Computed values

orthorhombic CaCrO4·H2O in Pbca was studied in HSE06, where its theoretical direct band gap equals 4.34 eV. orthorhombic BaBr2 in Pnma was studied in HSE06, where its theoretical direct band gap equals 5.43 eV. Within HSE06, monoclinic V2Ca3O8 in C2/c is found to have a theoretical direct band gap of 5.11 eV. In experiments on V2Ca3O8 (R3c), the optical gap is 3.55 eV (powder, UV-vis diffuse reflectance onset). cubic Cs2MgFeC6N6 in Fm-3m was studied in HSE06, where its theoretical direct band gap equals 6.02 eV and its theoretical band gap in the presence of spin-orbit coupling equals 5.77 eV. B1 PbS was studied in HSE06, where its theoretical direct band gap equals 0.87 eV and its theoretical band gap in the presence of spin-orbit coupling equals 0.37 eV. In the lab, it shows a smallest direct gap of 0.41 eV (rocksalt, 300 K) and a band gap of 0.41 eV (bulk). CdZn4Se5 in R3m was studied in HSE06, where its theoretical direct band gap equals 1.95 eV. Experiment gives Cd0.2Zn0.8Se (alloy, zincblende, F-43m) a band gap of 2.37 eV (film, 300 K, spectroscopic ellipsometry). orthorhombic InCd2AgS4 in Pmn2_1 was studied in HSE06+D3, where its theoretical direct band gap equals 1.96 eV, its theoretical band gap in the presence of spin-orbit coupling equals 1.95 eV, its D_calc equals 4.95 g/cm3 and its decomposition energy (negative if stable) equals 1 meV per atom. BiCdO2Cl in P21/m was studied in HSE06, where its theoretical direct band gap equals 4.29 eV. Within HSE06, orthorhombic MoY2O5 in Pnma is found to have a theoretical direct band gap of 2.77 eV, a theoretical band gap in the presence of spin-orbit coupling of 2.60 eV, a D_calc of 6.55 g/cm3 and a decomposition energy (negative if stable) of 102 meV per atom. Within HSE06, monoclinic Bi3LiS5 in C2/m is found to have a theoretical direct band gap of 1.77 eV and a theoretical band gap in the presence of spin-orbit coupling of 1.02 eV. double perovskite TiZnLa2O6 was studied in r2SCAN, where its theoretical direct band gap equals 3.41 eV. Experimentally, it has a band gap of 3.9 eV (powder, diffuse reflectance). Within HSE06, K2HfF6 in Fm-3m is found to have a theoretical direct band gap of 9.32 eV. Within HSE06, Ca3MgGe2O8 in P21/c is found to have a theoretical direct band gap of 5.48 eV. half-Heusler SnAuSc was studied in HSE06, where its theoretical direct band gap equals 1.72 eV and its theoretical band gap in the presence of spin-orbit coupling equals 0.17 eV. Within HSE06, cubic WBa3O6 in Fm-3m is found to have a theoretical direct band gap of 4.16 eV, a D_calc of 6.67 g/cm3 and a decomposition energy (negative if stable) of 102 meV per atom. triclinic GaSe2 in P-1 was studied in r²SCAN+D4, where its theoretical direct band gap equals 0.74 eV. Within r2SCAN, βII-ZnLi2SiO4 (NM calculation) is found to have a theoretical direct band gap of 4.65 eV. Within HSE06, orthorhombic ErSmO3 in Pnma (remark: 4f levels left out) is found to have a theoretical direct band gap of 6.32 eV. PbZrO4 in P2/c was studied in HSE06, where its theoretical direct band gap equals 3.48 eV and its theoretical band gap in the presence of spin-orbit coupling equals 3.34 eV. triclinic V2SiO5 in P-1 was studied in r²SCANh, where its theoretical direct band gap equals 2.23 eV, its D_calc equals 4.22 g/cm3 and its decomposition energy (negative if stable) equals 15 meV per atom. ferroelectric perovskite TiCdO3 in Pna2_1 was studied in HSE06, where its theoretical direct band gap equals 3.94 eV. In experiments on TiCdO3 (Pnma), the band gap is 2.8 eV (powder, diffuse reflectance). Within HSE06, monoclinic Li2TeO3 in C2/c is found to have a theoretical direct band gap of 4.99 eV. Within HSE06, rhombohedral Cd3Cu2P10 in R3m is found to have a theoretical direct band gap of 1.71 eV and a theoretical band gap in the presence of spin-orbit coupling of 1.52 eV. Ca6SnO8 in Fm-3m was studied in HSE06, where its theoretical direct band gap equals 4.94 eV, its D_calc equals 3.75 g/cm3 and its decomposition energy (negative if stable) equals 3 meV per atom.